Task: estimate the DFT (LDA) result for PbO2 [Pnma] (remark: doubtful: the average over energy may be far from the value at the Fermi level itself, and can even change the other way).
Answer: DOS within ~0.4 eV of E_F 0.529 states/eV per atom

Q: What does DFT-PBEsol give for brannerite UTi2O6(110) (thickness t = 3.4 Å)?
A: The E_vac − E_CBM is 3.9 eV.

Q: What does HSEsol give for Ti2Pt2In(100) [P4/mbm] (thickness t = 7.4 Å)?
A: The E_vac − E_F is 4.2 eV.

Task: estimate the DFT-r2SCAN result for Ta3NbZn12 [P-6m2].
Answer: cell volume per atom 15 Å^3/atom

Task: estimate the DFT-HSE06 result for ScPd6Pb2 [P-62m].
Answer: DOS within ~0.4 eV of E_F 0.229 states/eV per atom

Q: What does HLE17 give for KBiS2 [P-3m1]?
A: The calculated direct band gap is 2.374 eV.
Experiment gives KBiS2 (alloy, Fm-3m) a band gap of 1.23 eV (diffuse reflectance).

Q: What does DFT-PBEsol give for CuInO3(11-20) [R3m] (thickness t = 5.1 Å)?
A: The E_vac − E_CBM is 5.6 eV.

Task: estimate the DFT-PBEsol result for MnCo3Ga2(010) [Cmmm] (thickness t = 17.8 Å).
Answer: DOS within ~0.2 eV of E_F 0.600 states/eV per atom, spin polarization ratio near the Fermi energy 34.51 % and maximum local spin moment 2.800 μ_B

Q: What does DFT (LDA) give for Ag2SnS2Se(100) [Cmc2_1] (thickness t = 12.2 Å) (remark: doubtful: it includes the strain energy of another functional's geometry)?
A: The surface energy γ is 0.3 J/m².

Q: What does DFT-PBEsol give for substitutional Pb on the Mg site in MgAg2Zn [Fm-3m] (on 1 of 8 sublattice sites)?
A: The DOS within ~0.4 eV of E_F is 0.259 states/eV per atom.

Q: What does DFT-HSE06 give for YGa2ScN4 [Pmm2]?
A: The cell volume per atom is 14 Å^3/atom.

Q: What does DFT (LDA) give for an ultrathin sheet of SnTeS4 [C2/m] (number of layers: 1)?
A: The E_vac − E_CBM is 5.3 eV.